Simulation summary

crystal & space group & case & theory & remark & result & measured \\
\hline
Ba2BiTaO6 & R-3 & -0.8% biaxial strain in the (0001) plane & PBEsol & - & strain perpendicular to the (0001) plane 0.873 % & - \\
monoclinic BiSc₂GaN₄ & C2/m & - & PBE & - & directional harmonic mean hole mass ⟨1/m_h*⟩⁻¹ 0.499 m0 & - \\
monoclinic CdSnSi₂O₆ & C2/c & - & SevenNet-l3i5 (machine-learned potential) & - & volume per atom 13.4 A^3/atom & - \\
HfZr2N3 & I4/mmm & +1.6% uniaxial strain along [001] & PBE & - & mean density of states in a window of roughly ±0.2 eV centred on E_F 0.308 states/eV per atom & - \\
hexagonal diamond Si & - & +2.4% uniaxial strain along [0001], other dimensions held & PBEsol & - & lowest q = 0 optical phonon frequency ν_opt (minus sign if imaginary) 104.7 cm-1 & - \\
In3GaAs2Sb2 & P-4m2 & - & LAK & doubtful: it includes the strain energy of another functional's geometry & formation enthalpy -0.36 eV atom⁻¹ & - \\
tetragonal Ba₂ZrSi₂O₈ & P4bm & - & WC & doubtful: it includes the strain energy of another functional's geometry & formation enthalpy -3.17 eV atom⁻¹ & - \\
orthorhombic In₂GaP₃ & C222₁ & - & LDA & doubtful: it includes the strain energy of another functional's geometry & formation enthalpy -0.25 eV atom⁻¹ & - \\
hexagonal CdGa₂SnO₆ & P-6m2 & - & PBEsol & - & formation enthalpy -1.27 eV atom⁻¹ & - \\
monoclinic Ba₂Bi₂O₂Se₃ & C2/m & +1.5% uniaxial strain along [010] & PET-MAD-S 1.6 (machine-learned potential) & - & volume per atom 27.1 A^3/atom & unstrained Ba2Bi2O2Se3 (P21/c): volume 26.45 Å³/atom (295 K, diffraction) \\
tetragonal CuLi₂F₃ & I4/mmm & - & PET-MAD-S 1.6 (machine-learned potential) & doubtful: it relaxed to a cell whose proportions differ from the given one's by over 8% & incompressibility 79 GPa & - \\
trigonal GaB₅N₃P₃ & P3m1 & - & rev-vdW-DF2 & - & formation enthalpy 0.25 eV atom⁻¹ & - \\